Simulation summary

- trigonal Co8MoTaTi2 (P3m1): PET-OMat-S (machine-learned potential) shear modulus (Hill average) 87.24 GPa, Young's modulus (Hill average) 226.1 GPa, elastic constant C11 335.5 GPa, elastic constant C12 118.3 GPa, elastic constant C13 109.4 GPa, elastic constant C33 318.5 GPa
- spinel cadmium chromium sulfide (Fd-3m), biaxially strained by +1% in the (001) plane: HSE06 hybrid DFT largest spin moment on one atom 2.880 μB; vs lab value: unstrained CdCr2S4 (normal cubic spinel, Fd-3m): ordered moment = 3 μB (single crystal, for Cr, 2 K, SQUID magnetometry)
- orthorhombic ordered Mo0.5W0.5 (Cmmm), cell parameters taken from TiW: DFT (PBE) (remark: without LO-TO splitting) highest zone-center phonon frequency 235 cm-1
- monoclinic Mo2NbZr3N6 (Cm), +1% biaxial strain parallel to (010), zero out-of-plane strain: DFT (PBEsol) calculated band gap 0.0 eV
- Ba2TaSnO6 (P4/mmm), on the lattice of Sr2TaSnO6: DFT-LDA mean distance to the nearest neighbour 2.171 Å, mean distance from the Ba site to its 12 nearest neighbours 2.861 Å
- Pb2HfTiO6 (Imm2): HSE06 hybrid DFT calculated band gap 3.8 eV
- monoclinic CrAuO2 (C2/m): HSE06 hybrid DFT calculated band gap 2.2 eV
- monoclinic Al3GaIn2N6 (Cm), uniaxial [100] strain of -2.4%: DFT (PBEsol) volume 12 Å³/atom
- orthorhombic ordered W0.5Mo0.5O3 (Imma), at a pressure of 3 GPa: rev-vdW-DF2 volume 14 Å³/atom
- hexagonal V3Ta2C5 (P-6m2): SevenNet-l3i5 (machine-learned potential) formation energy -0.2 eV/atom
- cubic magnesium chromite (Fd-3m): CHGNet 0.3.0 (machine-learned potential) (remark: not the ground state) volume 11 Å³/atom; vs lab value: volume = 10.33 Å³/atom (diffraction)
- trigonal ordered WS0.75Se1.25 (P3m1), biaxially strained by +2% in the (0001) plane: r2SCAN+D3(BJ) mean electron effective mass 0.40 m_e
- trigonal TiSi3C4 (P3m1): PET-MAD-S 1.6+D3(BJ) (machine-learned potential) volume 11 Å³/atom
- rhombohedral ordered Hg0.5Zn0.5Se0.5Te0.5 (R3m): PET-MAD-S 1.6 (machine-learned potential) formation energy -0.4 eV/atom
- monoclinic SnCu2Ag (Pm), uniaxial [001] strain of +2.4%: DFT (PBE) density of states within about 0.2 eV of the Fermi level 0.252 states/eV per atom, uniaxial stress, positive in tension 1.028 GPa
- monoclinic TiWHf2O8 (Pm), biaxially strained by -2.4% in the (001) plane: DFT (PBEsol) lattice constant a 4.656 Å, lattice constant b 2.998 Å, lattice constant c 9.806 Å, density 8.695 g/cm³, mean distance to the nearest neighbour 1.984 Å, shortest distance from W to its first shell of neighbours 1.908 Å
- orthorhombic ordered Ga0.75Al0.25As (Amm2), at a pressure of 2 GPa: DFT (PBE) longest distance from Al to its first shell of neighbours 2.460 Å, change in volume -2.876 %
- 4H-silicon: DFT-LDA volume 20 Å³/atom; vs lab value: Si (Fd-3m): volume = 20.02 Å³/atom (300 K, diffraction)
- B1 vanadium carbide: GFN1-xTB (tight binding) volume 9 Å³/atom; vs lab value: volume = 9.14 Å³/atom (diffraction)
- hexagonal Ga3N2P (P6_3mc), at a pressure of 6 GPa: AM05 calculated band gap 0.0 eV
- tetragonal LiCs2SbCl6 (P4/mmm), ordered P4/mmm structure with 67% unlike-atom pairs: PBE+D3 volume 31 Å³/atom
- InAlN2 (P-6m2), at 8 GPa: r2SCAN meta-GGA calculated band gap 1.3 eV; vs lab value: Al0.5In0.5N (alloy, wurtzite, P63mc): optical gap = 2.56 eV (film, sputtered on sapphire, degenerate n-type 10^20-10^21 cm-3, Burstein-Moss shifted)
- hexagonal Pb2W (P6_222): r2SCAN meta-GGA density of states within about 0.2 eV of the Fermi level 0.577 states/eV per atom
- hexagonal ordered MoS0.5Se1.5 (P-6m2): PBE+D3(BJ) mean electron effective mass 0.67 m_e